First-principles data

Compound & Space group & Case & Method & Remark & Result & experimental value \\
\hline
tetragonal ScNiO3 & P4mm, #99 & at 3 GPa & PBEsol & - & mean density of states in a window of roughly ±0.2 eV centred on EF 0.281 states/eV per atom & - \\
YSc4N5 & I4/m & +1% biaxial strain in the (110) plane & HSE06 & - & calculated min. direct gap 1.678 eV & - \\
monoclinic MgHfO3 & C2/m, #12 & - & PBEsol & - & ⟨d⟩ from the Hf site to its 6 NNs 2.098 Å & - \\
B-Nb2O5 & - & +2% uniaxial strain along [010] & CHGNet 0.3.0 (machine-learned potential) & - & strain energy 1.555 meV/atom; axial stress under uniaxial loading (tensile positive) 1.862 GPa & - \\
monoclinic ordered Ga0.625Al0.375N & Cm, #8 & - & PET-OMat-S (machine-learned potential) & - & volume per atom 11 Å³/atom & - \\
monoclinic ordered AlP0.75As0.25 & Cm, #8 & -1.2% uniaxial strain along [010] & PBE & - & effective mass of electrons 0.33 m₀ & - \\
rhombohedral W2CoNiSi2 & R-3m, #166 & - & WC & - & magnetic moment 0.2 μB per atom & - \\
Ba2OS & R-3m & -1% biaxial strain in the (0001) plane & PBE+D3(BJ) & - & strain energy 1.658 meV/atom; ⟨σ∥⟩ (tension positive) -1.003 GPa & - \\
orthorhombic SnSrHf2O6 & Pmm2, #25 & - & PBE & - & softest optical mode frequency at q = 0 (negative if unstable) 48.66 1/cm & - \\
Ga5AlAs6 & Cm & -1% biaxial strain in the (001) plane & HSE06@PBE & - & calculated min. direct gap 1.397 eV & - \\
olivine-type CaMnSiO4 & - & - & PBE+U & - & unit-cell edge length a 11.30 Å; b 6.555 Å; c-axis lattice parameter 4.984 Å & b = 6.51 Å (Weissenberg X-ray diffraction, on the paper's own axes) \\
ordered W0.5Mo0.5S2 & - & isolated sheet, +1% biaxial strain in its plane & PBEsol & - & calculated band gap Eg 1.4 eV & - \\
monoclinic LaLuF6 & P2/m, #10 & - & PBE & doubtful & reciprocal of the direction-averaged inverse hole effective mass 6.115 m₀ & - \\
tetragonal RuIrGeSi & P4mm, #99 & - & MACE-MPA-0 (machine-learned potential) & - & formation energy -0.3 eV atom⁻¹ & - \\
Mg5Cd2O7 & I4/mmm & - & SevenNet-0 (machine-learned potential) & - & softest optical mode frequency at q = 0 (negative if unstable) 63.13 1/cm & - \\
trigonal AlBP2 & P3m1, #156 & +2% biaxial strain in the (0001) plane & PET-OMat-S (machine-learned potential) & - & volume per atom 17 Å³/atom & - \\